Computed values

formula & space group & case & functional & computed E_gap [eV] & measured \\
\hline
tetragonal RbLiMnTe2 (rubidium lithium manganese telluride) & I-4m2, No. 119 & - & hybrid DFT (HSE06) & 2.76 & - \\
Ru2CrSi & Fm-3m & - & DFT (LDA) & 0.08 & - \\
KNO3 & R3m & - & r2SCAN+rVV10 & 3.61 & - \\
tetragonal BeB2O4 & I-42d, No. 122 & - & hybrid DFT (HSE06) & 9.58 & - \\
triclinic Tl4SnSe2S2 & P-1, No. 2 & - & hybrid DFT (HSE06) & 1.75 & - \\
rhombohedral WTe2 (tungsten(IV) telluride) & R3m, No. 160 & - & hybrid DFT (HSE06) & 1.41 & WTe2 (1T', 6-layer polytype): band gap 0.06 eV (quantum spin Hall monolayer on bilayer graphene/6H-SiC, ARPES) \\
Be2PI & Pmmn & - & hybrid DFT (HSE06) & 1.65 & - \\
orthorhombic BC2N & Pmmn, No. 59 & - & r2SCANh & 1.91 & BC2N (phase not stated): band gap 2.0 eV \\
monoclinic PtPoI8 & C2, No. 5 & - & hybrid DFT (HSE06) & 1.46 & - \\
orthorhombic Ag5AsS4Br2 & Amm2, No. 38 & - & hybrid DFT (HSE06) & 1.91 & - \\
tetragonal Sc2Ir5AlB2 (scandium iridium aluminum boride) & P4/mbm, No. 127 & - & DFT-PBE & 0.00 & - \\
orthorhombic P2Se2S & Cmc21, No. 36 & - & hybrid DFT (HSE06) & 1.75 & - \\
monoclinic TaO(AsO4) & C2, No. 5 & - & hybrid DFT (HSE06) & 5.10 & - \\
Ba3SnO5 & I4/mcm & - & HSEsol & 2.94 & - \\
Cs2TiO3 & Cmcm & - & hybrid DFT (HSE06) & 5.08 & - \\
hexagonal BaSrO2 (barium strontium oxide) & P-6m2, No. 187 & - & hybrid DFT (HSE06) & 4.09 & - \\
Tl3YBr6 & P21/c & - & hybrid DFT (HSE06) & 4.13 & - \\
tetragonal Al4CO4 (aluminium tetraoxycarbide) & I-4, No. 82 & - & hybrid DFT (HSE06) & 4.53 & - \\
orthorhombic Tl2PtS2 (thallium platinum sulfide) & Pbam, No. 55 & - & r2SCANh & 0.54 & - \\
CsGaO2 & Fd-3m & - & hybrid DFT (HSE06) & 4.84 & - \\
Tl2MgSnTe4 & I-42m & start: r²SCAN & GW (G0W0 from r2SCAN) & 1.31 & - \\
orthorhombic SrCaTiO4 (strontium calcium titanium oxide) & Ama2, No. 40 & - & DFT (r2SCAN) & 4.72 & - \\
Tl2Ag2SnTe4 & Fmm2 & - & hybrid DFT (HSE06) & 1.06 & - \\
NbFeSb & F-43m & - & DFT-PBE & 0.53 & band gap 0.51 eV (at an unstated temperature, from high-temperature transport measurements) \\
cubic Mg3SbN & Pm-3m, No. 221 & - & hybrid DFT (HSE06) & 1.43 & Mg3SbN (Pm-3m): smallest direct gap 1.3 eV (film, 295 K, optical absorption onset) \\
triclinic NiV3S6 (nickel vanadium sulfide) & P-1, No. 2 & nonmagnetic calculation & DFT (r2SCAN) & 0.00 & - \\
triclinic Ba5Al16S29 (barium aluminum sulfide) & P1, No. 1 & - & HSEsol & 3.64 & - \\
orthorhombic MgAl2O4 (magnesium aluminium oxide) & Imma, No. 74 & - & DFT (r2SCAN) & 5.65 & - \\
monoclinic Rb2SnBr5Cl & Cm, No. 8 & - & hybrid DFT (HSE06) & 2.31 & - \\
orthorhombic Br (elemental bromine) & Immm, No. 71 & - & r2SCAN+D3 & 0.00 & - \\
orthorhombic Pb2MnF6 (lead manganese fluoride) & Imm2, No. 44 & - & r2SCAN+U & 2.77 & - \\
Pb(BF4)2 & C2/m & - & hybrid DFT (HSE06) & 7.56 & - \\